Simulation summary

formula & space group & experiment & functional & result \\
\hline
MgSO4 & P3121 & MgSO4 (Pnma): volume = 11.39 Å³/atom (300 K, diffraction) & PBE & average volume per atom 15.1 Å³ per atom \\
AlP2O5N & Fmm2 & - & r²SCAN & ε_elec from r2SCAN 2.04 \\
CaGdIn2 & P4/mmm & - & r²SCAN & average volume per atom 27.7 Å³ per atom \\
NaB4CN3 & Cmcm & - & r²SCAN & formation energy per atom -0.98 eV/atom \\
Te4Se5 & C2 & - & r²SCAN+rVV10 & total magnetic moment per atom 0.00 Bohr magnetons per atom \\
CaGe & Cmcm & - & r²SCAN & formation energy per atom -0.76 eV/atom \\
LiBF4 & Cmcm & LiBF4 (P3121): volume = 12.67 Å³/atom (200 K, diffraction) & r²SCAN & average volume per atom 10.3 Å³ per atom \\
ScRe & Pm-3m & - & r²SCAN & average volume per atom 17.0 Å³ per atom \\
RbFeF4 & Pbcm & - & r²SCAN+U & computed minimum vertical gap between the valence and conduction bands 3.48 eV \\
Rb2SnCl6 & Fm-3m & - & r²SCAN+rVV10 & density ρ 3.32 g/cm³; E_hull (compound itself excluded from the hull) -162 meV/atom; cohesive energy 3.28 eV/atom \\
Tl3CdSbO5 & P1 & - & r²SCAN+rVV10 & computed band gap Eg 1.73 eV \\
Ta3BN & Cmcm & - & r²SCAN+rVV10 & computed band gap Eg 0.00 eV \\